First-principles data

Crystal	Symmetry	System	Theory	Remark	Result	measured
Cr3GaHfSe8	R3m	spins up-up-down	DFT (LDA)	-	maximum spin magnetic moment on a single atom 2.573 μB; energy relative to the ferromagnetically initialized state 20.54 meV per Cr atom	-
orthorhombic cesium rubidium manganese oxide Cs₂RbMnO₄	Imm2, no. 44	magnetic ordering: UUD	DFT-PBEsol	-	maximum spin magnetic moment on a single atom 1.577 μB; relative total energy (ferromagnetic start = 0) 0.393 meV per Mn atom	-
monoclinic GeCu₂O₄	C2/c, no. 15	-1.5% isotropic strain within the (110) plane	DFT-PBEsol	doubtful: it relaxed to a cell whose proportions differ from the given one's by over 8%	maximum spin magnetic moment on a single atom 0.555 μB; strain energy E_s 2.614 meV/atom; mean in-plane normal stress in the tension-positive convention -2.244 GPa	unstrained GeCu2O4 (I41/amd): ordered moment 0.89 μB (for Cu, 2 K, neutron powder diffraction)
tetragonal intermetallic Sc₂ZrCo₃	P4/mmm, no. 123	-	DFT (LDA)	-	maximum spin magnetic moment on a single atom 0.000 μB	-
monoclinic GdI₃O₉	P2₁/c, no. 14	-	TASK	-	maximum spin magnetic moment on a single atom 6.758 μB	-
FeSn2TaO8	Immm	-	DFT-r2SCAN	not the ground state	maximum spin magnetic moment on a single atom 4.071 μB	-
monoclinic gadolinium manganese oxide Gd₂Mn₂O₇	C2/m, no. 12	uniaxially strained by -2.4% along [100]	DFT-HSE06	-	maximum spin magnetic moment on a single atom 6.864 μB	-
monoclinic lithium uranium oxide Li₂UO₃	C2/m, no. 12	-	DFT-r2SCAN	-	maximum spin magnetic moment on a single atom 2.008 μB	-
cubic cadmium cobalt aluminum oxide CdCoAl₄O₈	F-43m, no. 216	-	revTPSS	-	maximum spin magnetic moment on a single atom 2.580 μB	-
orthorhombic magnesium nickel oxide MgNi₂O₅	Cmcm, no. 63	FM state	DFT-HSE06	-	maximum spin magnetic moment on a single atom 1.407 μB	-
monoclinic AgCrP₂S₆	P2/c, no. 13	uniaxially strained by -1.2% along [001]	rev-vdW-DF2	not the ground state	maximum spin magnetic moment on a single atom 2.794 μB; strain energy E_s 0.923 meV/atom; axial stress under uniaxial loading (tensile positive) -1.139 GPa	-
La3NdTe4Cl4	P-1	-	DFT-HSE06	-	maximum spin magnetic moment on a single atom 2.881 μB	-
orthorhombic Cu₂FeSiSe₄	Pmn2₁, no. 31	-	DFT-PBEsol	not the ground state	maximum spin magnetic moment on a single atom 3.079 μB	-
Tl2LiMnH6	P-3m1	at 2 GPa	HSE12s	-	maximum spin magnetic moment on a single atom 1.782 μB	-
triclinic Fe₄Sb₅O₁₃	P-1, no. 2	-	DFT-r2SCAN	not the ground state	maximum spin magnetic moment on a single atom 4.019 μB	-
Na3MoO4	I-42m	-	LAK	-	maximum spin magnetic moment on a single atom 0.671 μB	-